When NaNbS2 (P63/mmc) is calculated with PET-MAD-S 1.6 (machine-learned potential), the mean lattice thermal conductivity at 300 K is 14.10 W/(m K), the lattice thermal conductivity across the c axis at 300 K is 18.76 W/(m K), the lattice thermal conductivity along the c axis at 300 K is 4.787 W/(m K) and the mean lattice thermal conductivity at 300 K with a single isotope of each element is 14.17 W/(m K).
When ZnSe (F-43m) is measured, the thermal conductivity is 18 W/(m K) (300 K, CVD material) and the thermal conductivity is 19 W/(m K) (300 K). When ZnSe (sphalerite, F-43m) is measured, the thermal conductivity is 19 W/(m K). We ran PET-OMat-S (machine-learned potential) on wurtzite ZnSe (P63mc) and found that its mean lattice thermal conductivity at 300 K is 13.82 W/(m K), its lattice thermal conductivity across the c axis at 300 K is 13.81 W/(m K), its lattice thermal conductivity along the c axis at 300 K is 13.83 W/(m K) and its mean lattice thermal conductivity at 300 K with a single isotope of each element is 14.50 W/(m K).
When TiO2 (I41/amd) is measured, the thermal conductivity is 13.9 W/(m K) (film, 345 nm, in the basal plane, 295 K, beam-offset time-domain thermoreflectance) and the thermal conductivity is 4.3 W/(m K) (film, 345 nm, along c, 295 K, time-domain thermoreflectance). When TiO2 (anatase, I41/amd) is measured, the thermal conductivity is 5.7 W/(m K) (300 nm polycrystalline sputtered film, through-thickness, electrical conductivity below 3 S/m, pulsed light heating thermoreflectance). We ran PET-MAD-S 1.6 (machine-learned potential) on anatase (titanium(IV) oxide) and found that its mean lattice thermal conductivity at 300 K is 8.614 W/(m K), its lattice thermal conductivity across the c axis at 300 K is 10.54 W/(m K), its lattice thermal conductivity along the c axis at 300 K is 4.757 W/(m K) and its mean lattice thermal conductivity at 300 K with a single isotope of each element is 8.639 W/(m K).
When unstrained SiC (4H, P63mc) is measured, the thermal conductivity is 490 W/(m K) (300 K) and the thermal conductivity is 345 W/(m K) (single crystal, along c, 300 K, semi-insulating). When unstrained SiC (hexagonal α, P63mc) is measured, the thermal conductivity is 490 W/(m K) (single crystal, in the basal plane, 298 K). When 2H-carborundum (-2.4% uniaxial strain along [0001]) is calculated with PET-MAD-S 1.6 (machine-learned potential), the mean lattice thermal conductivity at 300 K is 543.2 W/(m K), the lattice thermal conductivity across the c axis at 300 K is 571.7 W/(m K), the lattice thermal conductivity along the c axis at 300 K is 486.1 W/(m K) and the mean lattice thermal conductivity at 300 K with a single isotope of each element is 600.4 W/(m K).
Measurements on unstrained TiCoSb (F-43m) find a thermal conductivity of 12 W/(m K) (300 K) and a thermal conductivity of 19 W/(m K) (polycrystal, 295 K). Measurements on unstrained TiCoSb (half-Heusler, F-43m) find a thermal conductivity of 24 W/(m K) (298 K). We ran PET-OMAD-S (machine-learned potential) on half-Heusler titanium cobalt antimonide (+2.4% biaxial strain in the (001) plane) and found that its mean lattice thermal conductivity at 300 K is 15.80 W/(m K), its lattice thermal conductivity across the c axis at 300 K is 15.11 W/(m K), its lattice thermal conductivity along the c axis at 300 K is 17.18 W/(m K) and its mean lattice thermal conductivity at 300 K with a single isotope of each element is 16.12 W/(m K).
As measured, unstrained SrF2 (Fm-3m) has a thermal conductivity of 0.1 W/(cm K) and a thermal conductivity of 9.035 W/(m K) (300 K). As measured, unstrained SrF2 (cubic, Fm-3m) has a thermal conductivity of 8.3 W/(m K) (single crystal, 300 K). We ran PET-OMat-S (machine-learned potential) on cubic strontium difluoride (-3.6% biaxial strain in the (001) plane) and found that its mean lattice thermal conductivity at 300 K is 10.18 W/(m K), its lattice thermal conductivity across the c axis at 300 K is 9.748 W/(m K), its lattice thermal conductivity along the c axis at 300 K is 11.03 W/(m K) and its mean lattice thermal conductivity at 300 K with a single isotope of each element is 10.19 W/(m K).
As measured, YNiSb (F-43m) at ambient pressure has a thermal conductivity of 2.3 W/(m K) (300 K, lattice part). When half-Heusler YNiSb (at 3 GPa) is calculated with PET-OMat-S (machine-learned potential), the mean lattice thermal conductivity at 300 K is 9.724 W/(m K) and the mean lattice thermal conductivity at 300 K with a single isotope of each element is 10.02 W/(m K).
We ran PET-OMAD-S (machine-learned potential) on InAl3P2As2 (P-4m2) and found that its mean lattice thermal conductivity at 300 K is 14.88 W/(m K), its lattice thermal conductivity across the c axis at 300 K is 17.92 W/(m K), its lattice thermal conductivity along the c axis at 300 K is 8.822 W/(m K) and its mean lattice thermal conductivity at 300 K with a single isotope of each element is 14.90 W/(m K).
Experiment gives ZnS (phase not stated) a thermal conductivity of 27 W/(m K) (grade ZnS(m)). When 4H-zinc monosulfide (P63mc) (started as P63mc) is calculated with PBEsol (remark: doubtful), the mean lattice thermal conductivity at 300 K is 34.26 W/(m K) and the mean lattice thermal conductivity at 300 K with a single isotope of each element is 38.81 W/(m K).
When Al3BN4 (P-43m) is calculated with PBEsol, the mean lattice thermal conductivity at 300 K is 105.4 W/(m K) and the mean lattice thermal conductivity at 300 K with a single isotope of each element is 106.4 W/(m K).
We ran PET-MAD-S 1.6 (machine-learned potential) on NaSrAs (P-62m) and found that its mean lattice thermal conductivity at 300 K is 2.305 W/(m K), its lattice thermal conductivity across the c axis at 300 K is 1.996 W/(m K), its lattice thermal conductivity along the c axis at 300 K is 2.922 W/(m K) and its mean lattice thermal conductivity at 300 K with a single isotope of each element is 2.308 W/(m K).
We ran PBEsol on AlGaP2 (P-4m2) and found that its mean lattice thermal conductivity at 300 K is 44.80 W/(m K), its lattice thermal conductivity across the c axis at 300 K is 48.25 W/(m K) and its mean lattice thermal conductivity at 300 K with a single isotope of each element is 45.87 W/(m K).
We ran PET-OMAD-S (machine-learned potential) on delafossite copper indium oxide (R-3m) (at 3 GPa) and found that its mean lattice thermal conductivity at 300 K is 13.60 W/(m K), its lattice thermal conductivity across the c axis at 300 K is 12.03 W/(m K), its lattice thermal conductivity along the c axis at 300 K is 16.75 W/(m K) and its mean lattice thermal conductivity at 300 K with a single isotope of each element is 13.75 W/(m K).
When InAl3N4 (P3m1) is calculated with PET-MAD-S 1.6 (machine-learned potential), the mean lattice thermal conductivity at 300 K is 96.72 W/(m K), the lattice thermal conductivity across the c axis at 300 K is 124.0 W/(m K), the lattice thermal conductivity along the c axis at 300 K is 42.09 W/(m K) and the mean lattice thermal conductivity at 300 K with a single isotope of each element is 97.29 W/(m K).
Experiment gives AlN (P63mc) a thermal conductivity of 260 W/(m K) (wurtzite), a thermal conductivity of 2.85 W/(cm K), or 285 W/(m K) (wurtzite, 300 K, highest measured value) and a thermal conductivity of 285 W/(m K) (300 K). When 2H-aluminium nitride is calculated with PET-MAD-S 1.6+D3(BJ) (machine-learned potential), the mean lattice thermal conductivity at 300 K is 296.6 W/(m K), the lattice thermal conductivity across the c axis at 300 K is 297.8 W/(m K), the lattice thermal conductivity along the c axis at 300 K is 294.3 W/(m K) and the mean lattice thermal conductivity at 300 K with a single isotope of each element is 297.0 W/(m K).
We ran PET-OMat-S (machine-learned potential) on sodium indate (R-3m) (+0.5% uniaxial strain along [0001]) and found that its mean lattice thermal conductivity at 300 K is 8.009 W/(m K), its lattice thermal conductivity across the c axis at 300 K is 10.32 W/(m K), its lattice thermal conductivity along the c axis at 300 K is 3.390 W/(m K) and its mean lattice thermal conductivity at 300 K with a single isotope of each element is 8.016 W/(m K).